Simulation summary

DFT (PBEsol) run on BaTaS₃ in No. 194, (101̄0)-oriented surface, 11.8 Å thick layer finished: ⟨dNN⟩ = 2.614 Å, film thickness (nucleus to nucleus) = 10.01 Å, separation of the closest pair of atoms = 2.448 Å
DFT (PBEsol) run on C54-TiSi₂ finished: electronic density of states near the Fermi level (within about 0.4 eV) = 0.359 states/eV per atom
r2SCAN meta-GGA run on CaMg2Sb2 in P-3m1, (10-11) surface, 7.1 Å film finished: ionisation energy = 5.1 eV
r²SCAN+D3(BJ) run on 2H β-GaSe (remark: doubtful: it includes the strain energy of another functional's geometry) finished: ΔHf = -0.7 eV per atom [expt.: GaSe (phase not stated): formation enthalpy = -38 kcal/mol, or -0.824 eV/atom (298 K)]
r²SCAN+D4 run on In₄TeSeS₂ in No. 6, 2D slab, 2 layers thick (remark: doubtful) finished: ionisation energy = 6.1 eV
optB86b-vdW run on SiSSe in No. 156, 2D slab, 1L (remark: doubtful) finished: ionisation energy = 5.8 eV
DFT (PBEsol) run on Ga₆P₃Sb₂As in No. 5, (100)-oriented surface, 18.4 Å thick layer (remark: doubtful: it includes the strain energy of another functional's geometry) finished: specific surface energy = 0.7 J/m2
HSE06 hybrid DFT run on diamond-cubic Ge in Fd-3m, (110) surface, 18.3 Å film, hydrogen-capped finished: electron affinity (EA) = 3.7 eV
PET-OMat-S (machine-learned potential) run on PbCdSnTe₃ in No. 156, neutral Te vacancy (next to 3 Pb and 3 Sn), 24-atom supercell, elemental reference states finished: formation enthalpy = 1.6 eV
DFT (PBEsol) run on Hf₂TiSi₃O₁₂ in No. 3 (remark: doubtful: the cell and its end members may not have kept one structure) finished: ΔE_mix vs. P2 TiSiO₄ and P2 HfSiO₄ = -11.72 meV/atom
DFT (PBEsol) run on In₂AlGaP₄ in No. 8 finished: ΔHf = -0.3 eV per atom
HSE03 run on Hf₂ZrS₆, 2D slab finished: electron affinity (EA) = 5.1 eV
r²SCAN+SOC run on TlGaTeS in No. 160, 2D slab, 1L (remark: doubtful: the gap is so narrow that the bands may be crossed or inverted) finished: calculated min. direct gap = 0.037 eV
DFT-LDA run on GaAlN₂ in No. 160, (112̄0)-oriented surface, 7.8 Å thick layer finished: electron affinity (EA) = 3.9 eV
DFT (PBE) run on hcp Tb (remark: not the ground state) finished: atomic volume = 32 Å³/atom [expt.: volume = 32.13 Å³/atom (diffraction)]
PET-OMAD-S (machine-learned potential) run on Mg₂Cd₄Zn₄TeS₉ in No. 8, dopants on nearby sites (remark: doubtful: the cells may differ in a second way, such as a distortion that only some of them made, so their differences needn't come from the stated change) finished: pair binding energy (negative = bound) = -0.943 eV
MACE-MPA-0+D3(BJ) (machine-learned potential) run on Mo₄S₃Se₅ in No. 156, vanadium-for-Mo substitution (site 2 of 4), 1 of 12 replaced finished: substitution energy = 0.2 eV
PET-OMat-S (machine-learned potential) run on In₈Se₄Te₃S, 2D slab (remark: doubtful: the cell and its end members may not have kept one structure) finished: enthalpy of mixing from the two-dimensional end members In₂SeS and In₂SeTe of the same structure type = -2.369 meV/atom
DFT-LDA run on CuAl in No. 166, (112̄0)-oriented surface, 8.2 Å thick layer (remark: doubtful: it includes the strain energy of another functional's geometry) finished: specific surface energy = 1.4 J/m2
r2SCAN meta-GGA run on MgCdS2 in P4/mmm finished: effective mass of electrons = 0.23 m0
SevenNet-0 (machine-learned potential) run on 4H-SiC finished: ΔHf = -0.3 eV per atom [expt.: formation enthalpy = -66.6 kJ/mol (4H)]
DFT (PBEsol) run on L12 MnZn₃ in No. 221, (111)-oriented surface, 6.6 Å thick layer (remark: not the ground state; doubtful) finished: spin polarization around the Fermi energy = -29.99 %
PBEsol+D3(BJ) run on Ge₂S₃Se, 2D slab (remark: doubtful) finished: ionisation energy = 6.1 eV
PBE+D3(BJ) run on GaAlNP in R3m, (11-20) surface, 5.3 Å film finished: ionisation energy = 5.3 eV